Calculated properties

compound, symmetry, system, functional, remark, result, expt.
SnGeSSe3, "P-1, no. 2", "Te incorporated on the Se sublattice (TeSe) (site 1 of 3), 1 in 12", r2SCAN+D3(BJ), -, substitutional energy 0.51 eV, -
(100)-oriented PtFr2H2 surface, "I4/mmm, no. 139", 4.4 Å film, r²SCAN, -, extent of the slab's atomic coordinates along the surface normal 3.121 Å; shortest nearest-neighbor distance 1.660 Å, -
ScRhCoSi2, I-4m2, "(100) surface, 7.7 Å film", r²SCAN, -, DOS near E_F (about ±0.2 eV) 0.591 states/eV per atom, -
Pt2MoW, "Pm, no. 6", "Re incorporated on the Mo sublattice (ReMo) (next to 2 Mo, 8 Pt and 2 W), 1 in 8", r2SCAN+SOC, doubtful: it includes the strain energy of another functional's geometry, substitutional energy 0.30 eV, -
Sn4As3S, Cmmm, "Fe substituting for Sn (next to 5 As and 1 S), 1 in 16", r2SCAN+rVV10, -, DOS near E_F (about ±0.4 eV) 0.377 states/eV per atom; spin polarization near E_F -3.46 %; total spin magnetic moment of the cell 3.108 Bohr magnetons; maximum local spin moment 3.256 Bohr magnetons, -
K2SCl4Br2, "I4/m, no. 87", -, SevenNet-l3i5 (machine-learned potential), without LO-TO splitting, ω_max(Γ) 267 cm-1, -
V4AgTe8, I-4m2, "neutral Ag-on-Te antisite (4-fold site), 26-atom cell", HSE, -, DOS near E_F (about ±0.4 eV) 0.263 states/eV per atom; spin polarization near E_F 4.72 %; total spin magnetic moment of the cell 14.41 Bohr magnetons; maximum local spin moment 2.153 Bohr magnetons, -
In4NiCa, "Cmcm, no. 63", -, GGA-PBEsol, -, atomic volume 21.8 A^3/atom, volume 22.13 Å³/atom (diffraction)
V5RhSi2, P-4m2, "Cu substituting for Rh, 1 in 4", v2-sregTM, -, DOS near E_F (about ±0.4 eV) 0.736 states/eV per atom, -
AlTaSi, -, "(0001)-oriented slab, about 11 Å thick", GGA-PBEsol, -, unit-cell edge length a 4.865 Å; unit cell dimension b 8.426 Å; average nearest-neighbor distance 2.622 Å; vertical height h between the lowest and highest atoms 8.975 Å, -
Zn3Cd2MgSe6, "Cm, no. 8", -, HSE, -, formation energy per atom -0.91 eV atom⁻¹, -
V2Zr4C3N3, "P3m1, no. 156", -, TASK, -, DOS near E_F (about ±0.4 eV) 0.332 states/eV per atom; spin polarization near E_F 22.93 %; maximum local spin moment 1.817 Bohr magnetons, -
Cd2Mg2S3Te, "Cmmm, no. 65", "neutral S vacancy (VS) (next to 2 Cd and 4 Mg), 32-atom cell", r2SCAN-L, -, DOS near E_F (about ±0.4 eV) 0.113 states/eV per atom, -
(100)-oriented CrInScF6 surface, "C2, no. 5", 8.7 Å film, r2SCAN+rVV10, -, maximum local spin moment 3.190 Bohr magnetons, -
Co3Cu5, R-3m, "(11-20) surface, 6.2 Å film", GGA-PBEsol, -, magnetic moment per atom 0.65 μB/atom, -
(100)-oriented Sn2InY2 surface, "P4/mbm, no. 127", 11.6 Å film, DFT-LDA, doubtful, DOS near E_F (about ±0.2 eV) 0.497 states/eV per atom, -